DFT (PBEsol) gives the F_O defect (next to 4 Zn) in MgZn₃O₄ (P4̄m2) (1 in 16) a theoretical maximum gap around the Fermi energy of 1.026 eV and a theoretical energy gap between occupied and unoccupied states of 0.000 eV. In experiments on MgZn3O4 (alloy, P63mc), the band gap is 3.83 eV (film, optical absorption).
HSE06 hybrid DFT predicts that a neutral In vacancy in In2AlAs3 (Cm) (30-atom cell) (remark: doubtful: the k-mesh, or the interpolation on it, may be too coarse) has a theoretical maximum gap around the Fermi energy of 0.278 eV, a theoretical energy gap between occupied and unoccupied states of 0.113 eV, a total spin magnetic moment of the cell of 3 μ_B and a highest spin moment of any atom of 0.317 μ_B.
DFT (PBE) predicts that Al₄PAs₃ (Amm2) has a theoretical maximum gap around the Fermi energy of 1.317 eV and a theoretical energy gap between occupied and unoccupied states of 1.317 eV.
DFT (PBE) gives Sn substituting for As in LiBeAs (P4/nmm) (1 in 8) a theoretical maximum gap around the Fermi energy of 0.474 eV and a theoretical energy gap between occupied and unoccupied states of 0.000 eV.
HSE06@PBE predicts that the P_As defect in Al₂AsSb (P3m1) (1 in 9) has a theoretical maximum gap around the Fermi energy of 1.052 eV and a theoretical energy gap between occupied and unoccupied states of 1.052 eV.
DFT (PBEsol) gives the Va_N[0] defect (next to 3 In and 3 Sc) in Sc₃InN₄ (R3̄m) (32-atom cell) a theoretical maximum gap around the Fermi energy of 0.414 eV and a theoretical energy gap between occupied and unoccupied states of 0.000 eV.
r2SCAN meta-GGA gives Ge substituting for Al in ZnAl2O4 spinel (Fd-3m) (1 in 8) a theoretical maximum gap around the Fermi energy of 3.379 eV and a theoretical energy gap between occupied and unoccupied states of 0.000 eV.
LAK gives rock-salt MgSe a theoretical maximum gap around the Fermi energy of 2.584 eV and a theoretical energy gap between occupied and unoccupied states of 2.584 eV. When MgSe (zincblende, F-43m) is measured, the band gap is 4.0 eV.